crystal & space group & system & theory & remark & result & observed \\
\hline
Ti$_2$NAs & R3m & - & DFT (LDA) & - & DOS within ~0.2 eV of E$_F$ 0.199 states/eV per atom; ⟨v$_F$⟩ 3.662 10⁵ m/s & - \\
TaFePt$_2$ & P4/mmm & neutral Ta vacancy, 32-atom host supercell & DFT (PBEsol) & - & DOS within ~0.4 eV of E$_F$ 0.627 states/eV per atom; spin polarisation near the Fermi level -66.34 %; total spin magnetic moment of the cell 11.9 μ_B; maximum atom-resolved spin moment 2.243 μ_B & - \\
VTaCSe$_2$ & P3m1 & two-dimensional crystal, 2-layer stack & MS-PBEl & - & DOS within ~0.2 eV of E$_F$ 0.214 states/eV per atom & - \\
TiPtCoCu & P2$_1$/m & - & PET-OMat-S (machine-learned potential) & - & G$_H$ 74.83 GPa; modulus of elasticity (Hill average) 197.5 GPa; maximum zone-centre vibrational frequency of the computational cell 255.9 1/cm; VRH Poisson's ratio 0.320; longitudinal acoustic velocity (polycrystalline average) 4.980 km s⁻¹; polycrystalline shear wave velocity 2.563 km s⁻¹ & - \\
AuCuSn$_2$ & R-3 & (11-20) face, 11.0-Å-thick slab & DFT (PBEsol) & - & DOS within ~0.2 eV of E$_F$ 0.451 states/eV per atom & - \\
TiMo$_8$ & C2/m & (010) face, 8.8-Å-thick slab & hybrid DFT (HSE06) & - & DOS within ~0.2 eV of E$_F$ 0.627 states/eV per atom & - \\
IrCo$_4$Al$_5$ & Cmmm & - & PET-OMat-S (machine-learned potential) & - & volume per atom 12.1 Å³/atom & - \\
CsRbPdS$_2$ & Imm2 & - & DFT (r2SCAN) & - & calculated VBM–CBM gap 1.29 eV & - \\
Sn$_2$Zr$_3$Se$_8$ & C2/m & (110) face, 13.3-Å-thick slab & PET-OMAD-S (machine-learned potential) & - & surface energy per unit area 0.38 J m-2 & - \\
YNiCu & - & (110)-oriented film, about 9 Å thick, orientation given in the ordered crystal's axes, with silver in place of the outermost copper & DFT (r2SCAN) & - & work function Φ 3.59 eV & - \\
TlCrOsO$_6$ & P312 & (11-20) face, 7.6-Å-thick slab & hybrid DFT (HSE06) & doubtful: it includes the strain energy of another functional's geometry & surface energy per unit area -0.23 J m-2 & - \\
HoCuAs2 & P4/nmm & - & DFT (r2SCAN) & - & volume per atom 18.5 Å³/atom & volume = 18.34 Å³/atom (diffraction) \\
Ti$_2$Te$_3$ & R-3 & neutral Te-on-Ti antisite (7-fold site), Te-rich limit, 30-atom supercell & MS0 & doubtful: it includes the strain energy of another functional's geometry & ΔE$_f$ 1.80 eV & - \\
BaAuGe & P2$_1$3 & - & DFT (r2SCAN) & - & unit-cell edge length a 6.939 Å & - \\
ZrTaW2C4 & P21/m & (001) surface, 9.0 Å film & DFT (PBEsol) & - & work function Φ 3.46 eV & - \\
BaIn$_2$Ga$_2$ & I4/mmm & - & MACE-MPA-0 (machine-learned potential) & - & bulk modulus B$_0$ 36 GPa & - \\